LiCrSe2 (P-3m1): theory against experiment

Lattice constant a
- calculated, PBEsol: 3.65 Å
- calculated, HSE06: 3.682 Å
- expt.: 3.654 Å (300 K, neutron powder diffraction)

Lattice constant c
- calculated, PBEsol: 6.139 Å
- calculated, HSE06: 6.255 Å
- expt.: 6.289 Å (300 K, neutron powder diffraction)